Computed values

With HSE06@PBE, we obtain for Cd2ZnTe3 in I-4m2 (-2% uniaxial strain along [001]) a computed band-gap energy of 1.63 eV.

With r2SCAN+rVV10, we obtain for WZrSe₄ in P3m1, trigonal a computed band-gap energy of 0.00 eV.

Calculations on ordered CdSe₀.₅Te₀.₅ in R3m, rhombohedral (+2% biaxial strain in the (0001) plane) with revPBE+D3(BJ) yield a computed band-gap energy of 0.39 eV.

Calculations on Mo3TlTe3 in P63/m (-1.5% biaxial strain in the (10-10) plane) with PW91 yield a computed band-gap energy of 0.00 eV.

Calculations on Hf₅C₅O₂ in C2/m, monoclinic (on the lattice of Hf5N5O2) with PBEsol yield a computed band-gap energy of 0.00 eV.

With PBEsol, we obtain for beta-quartz germanium dioxide a computed band-gap energy of 3.24 eV. In the lab, GeO2 (rutile, P42/mnm) shows an optical gap of 5.35 eV (direct-allowed transition).

With PBEsol, we obtain for AlBN₂ in P3m1, trigonal (-1% uniaxial strain along [11-20]) a computed band-gap energy of 3.92 eV.

With rVV10, we obtain for ordered Mo₀.₅W₀.₅Te₂ in C2/m, monoclinic a computed band-gap energy of 0.75 eV.

With HSE06, we obtain for Na₂CoSnO₄ in C2/m, monoclinic (+2% biaxial strain in the (001) plane) a computed band-gap energy of 2.91 eV.

With PBEsol, we obtain for BaCaTi2O6 in P4/mmm a computed band-gap energy of 1.78 eV.

Calculations on ordered Al₀.₂₅Ga₀.₇₅Sb in P-43m, cubic with HSE06 yield a computed band-gap energy of 0.61 eV.

Calculations on molybdenum mononitride (MoN) in P6₃/mmc, hexagonal (+5.4% shear strain between [1-100] and [0001]) with PBE yield a computed band-gap energy of 0.00 eV. As measured, unstrained MoN (hexagonal, ordered, P63mc) has a band gap of 0 eV (a metal, no gap).

Calculations on matlockite-type BaFCl (+0.8% biaxial strain in the (001) plane) with HSE06@PBE yield a computed band-gap energy of 6.90 eV.

With r2SCAN, we obtain for bismuth antimonide (BiSb) in R3m, rhombohedral (remark: doubtful: the gap is so narrow that the bands may be crossed or inverted) a computed band-gap energy of 0.09 eV.

With SCAN, we obtain for MgB₂TiO₆ in R-3, rhombohedral a computed band-gap energy of 3.42 eV.

With LDA, we obtain for monoclinic zirconia a computed band-gap energy of 3.45 eV. In the lab, ZrO2 (P21/c) shows a band gap of 5.5 eV.